Simulation summary

crystal; symmetry; case; method; remark; result; expt.
hafnium zirconium tin oxide (Hf₂ZrSnO₈); Cmmm; at 1.5 GPa; HSE06@PBE; -; calculated smallest direct gap 4.570 eV; -
W2SSe3; -; sheet, +3% uniaxial strain in its plane, at right angles to a shortest lattice vector; PW91; doubtful; electron affinity 3.78 eV; -
Ni₂GaBi intermetallic; Pmn2₁; -0.75% uniaxial strain along [001]; DFT-PBE; -; "density of states within about 0.2 eV of the Fermi level 0.609 states/eV per atom; energy relative to the unstrained cell 0.197 meV/atom; uniaxial stress, positive in tension -0.626 GPa"; -
ordered In₀.₅Sc₀.₂₅Al₀.₂₅N; Pm; +2% biaxial strain in the (100) plane; revTPSS; -; calculated band gap 0.88 eV; -
ordered Hf₀.₂Ti₀.₈N; Immm; at 2 GPa; DFT-PBE; -; "lattice constant a 3.046 Å; lattice constant b 4.311 Å; lattice constant c 15.23 Å; density 7.304 g/cm³; mean distance to the nearest neighbour 2.127 Å; shortest distance from Hf to its first shell of neighbours 2.156 Å"; -
ordered Hf₀.₅Zr₀.₅O₂; P4̄m2; -1.6% biaxial strain in the (001) plane; SevenNet-0+D3(BJ) (machine-learned potential); -; volume 11.0 Å³ per atom; -
ordered Mg₀.₅Cd₀.₅S₀.₅Se₀.₅; P3m1; -; DFT-PBEsol; -; volume 25.4 Å³ per atom; -
h-BN; P6₃/mmc; -2% biaxial strain in the (0001) plane; DFT (LDA); doubtful; hole mass (harmonic mean over directions) 0.874 m_e; -
α-LiGaO2; R-3m; +1.2% uniaxial strain along [11-20]; DFT-r2SCAN; doubtful; hole mass (harmonic mean over directions) 1.612 m_e; -
TiMoC; P3m1; -; PET-OMat-S (machine-learned potential); without LO-TO splitting; top optical phonon 680 cm⁻¹; -
In₂NSb; Cm; -3.6% uniaxial strain along [100]; DFT-PBEsol; -; volume 22.8 Å³ per atom; -
WCr2N3; P-6m2; -; PET-OMat-S (machine-learned potential); -; lowest optical phonon at the zone centre (negative if imaginary) 102.9 cm⁻¹; -
Ag₂CoAl intermetallic; P3m1; -; LDA (VWN); doubtful; largest spin moment on one atom 0.992 μB; -
ordered VSSe₀.₅Te₀.₅; P3m1; -; PBE+D3(BJ); -; net moment 0.27 μB per atom; -
molybdenum sulfide (MoS₂); -; ultrathin sheet, -0.8% uniaxial strain in its plane, at right angles to a shortest lattice vector; non-SCC DFTB+LJ (tight binding); -; lowest optical phonon at the zone centre (negative if imaginary) 479.0 cm⁻¹; -
Nb2Cr2CN; P4mm; -2.25% biaxial strain in the (001) plane; DFT-PBEsol; -; "density of states within about 0.2 eV of the Fermi level 0.348 states/eV per atom; energy relative to the unstrained cell 25.92 meV/atom; mean in-plane stress, positive in tension -17.58 GPa"; -
MoVS₂Te₂; P3m1; -0.75% uniaxial strain along [1-100]; PBE+D3(BJ); -; "lattice constant a 3.312 Å; lattice constant c 12.77 Å; density 6.354 g/cm³; mean distance to the nearest neighbour 2.479 Å; shortest distance from S to its first shell of neighbours 2.326 Å; longest distance from S to its first shell of neighbours 2.418 Å"; -
ZnSe; P63mc; on the lattice of ZnS; DFT (LDA); -; bulk modulus 136 GPa; unstrained ZnSe (F-43m): bulk modulus = 62.4 GPa
δ-TaN; Fm-3m; -; DFT-PBE; -; volume 10.8 Å³ per atom; TaN (P6/mmm): volume = 11.28 Å³/atom (diffraction)
SbBiN₂O; Cc; +1.8% shear strain between [010] and [001]; DFT-PBEsol; -; "mean distance to the nearest neighbour 2.112 Å; shortest distance from N to its first shell of neighbours 2.097 Å; longest distance from N to its first shell of neighbours 2.433 Å"; -
lanthanum iron cobalt silicide (La₂FeCoSi₂); P4̄m2; -2.25% biaxial strain in the (001) plane, other dimensions held; DFT-PBEsol; -; "mean distance to the nearest neighbour 2.505 Å; shortest distance from Fe to its first shell of neighbours 2.264 Å; longest distance from Fe to its first shell of neighbours 2.264 Å"; -
Ge13Sn3; Cm; -; DFT-PBEsol; -; mean distance from the Sn site to its 4 nearest neighbours 2.609 Å; -
indium gallium aluminum nitride (InGaAlN₃); Cm; -1.5% biaxial strain in the (001) plane; HSE06@PBE; -; calculated smallest direct gap 2.390 eV; -
Cd₄Zn₂Se₃Te₃; Cm; -; Stillinger-Weber (force field); -; volume 28.9 Å³ per atom; -
tetragonal BaTiO₃; -; -1% uniaxial strain along [100]; DFT-r2SCAN; without LO-TO splitting; top optical phonon 560 cm⁻¹; unstrained BaTiO3 (P4mm): highest zone-centre phonon = 515 cm⁻¹ (single crystal, Raman)
CsCl-type ScAl; -; -0.5% biaxial strain in the (001) plane; MACE-MPA-0 (machine-learned potential); -; volume 19.5 Å³ per atom; -
ZrSeTe; R3m; -; PBE+D3(BJ); -; energy of formation -0.99 eV per atom; -
NaLi2CuMoSe4; P-42m; -; rVV10; "not the ground state; doubtful"; "density of states within about 0.2 eV of the Fermi level 0.281 states/eV per atom; spin polarisation near the Fermi level 79.64 %"; -
potassium lanthanum telluride (KLaTe₂); R3̄m; -3% uniaxial strain along [1-100]; DFT-PBEsol; -; volume 37.1 Å³ per atom; unstrained KLaTe2 (R-3m): volume = 38.36 Å³/atom (diffraction)
hafnium tantalum carbide (HfTaC₂); Pm; +4.5% shear strain between [001] and [010]; vdW-DF-cx; -; density of states within about 0.4 eV of the Fermi level 0.253 states/eV per atom; -
Y₂PF₃; Cmmm; at 4 GPa; GLLB-SC; -; calculated band gap 2.75 eV; -
ordered InP₀.₅Sb₀.₅; P4̄m2; -; PET-OMAD-S (machine-learned potential); -; lowest optical phonon at the zone centre (negative if imaginary) 49.38 cm⁻¹; -